Calculated properties

ε-Au3In | DFT (PBEsol) | V/N: 18 Å³ per atom [measured: volume 17.98 Å³/atom (diffraction)]
monoclinic S4SeTi (P2/m, monoclinic) | r2SCAN+D3(BJ) | V/N: 20 Å³ per atom
monoclinic cobalt phosphoselenide (P21/c, monoclinic), at p = 6 GPa | SOGGA11 | V/N: 14 Å³ per atom
trigonal Mo2SSe7W2 (P3m1, trigonal), +1% (0001) biaxial strain | GFN1-xTB (tight binding) (remark: doubtful: it relaxed to a cell whose proportions differ from the given one's by over 8%) | V/N: 19 Å³ per atom
rhombohedral AlB2Ga2N5 (R3m, rhombohedral), at p = 6 GPa | r2SCAN meta-GGA | V/N: 9 Å³ per atom
orthorhombic AuCaNSr (Cmcm, orthorhombic) | SevenNet-l3i5 (machine-learned potential) | V/N: 22 Å³ per atom
cubic perovskite caesium tantalate | HSE06 hybrid DFT | V/N: 14 Å³ per atom
tetragonal CoIr2W (I4/mmm, tetragonal) | DFT (PBEsol) | V/N: 14 Å³ per atom
monoclinic C2F6Zn (P21/c, monoclinic), at p = 2 GPa | MACE-MPA-0+D3(BJ) (machine-learned potential) (remark: doubtful: it relaxed to a cell whose proportions differ from the given one's by over 8%) | V/N: 13 Å³ per atom
trigonal CaF6MnZn (P312, trigonal) | DFT (PBEsol) | V/N: 13 Å³ per atom
tetragonal Al5PdY (P4/mmm, tetragonal) | rVV10 | V/N: 19 Å³ per atom
Ti2MoRh (P4/mmm), P4/mmm order with 67% unlike pairs | DFT (PBEsol) | V/N: 15 Å³ per atom
trigonal Al2Fe3Sn (P-3m1, trigonal) | DFT (PBEsol) | V/N: 13 Å³ per atom
monoclinic GdGe2Ru (P21/m, monoclinic) | DFT (PBEsol) | V/N: 19 Å³ per atom
cubic CoO6Sr2V (Fm-3m, cubic) | PET-MAD-S 1.6 (machine-learned potential) | V/N: 11 Å³ per atom
rhombohedral F6MgNa2Zn (R3, rhombohedral) | r2SCAN meta-GGA | V/N: 12 Å³ per atom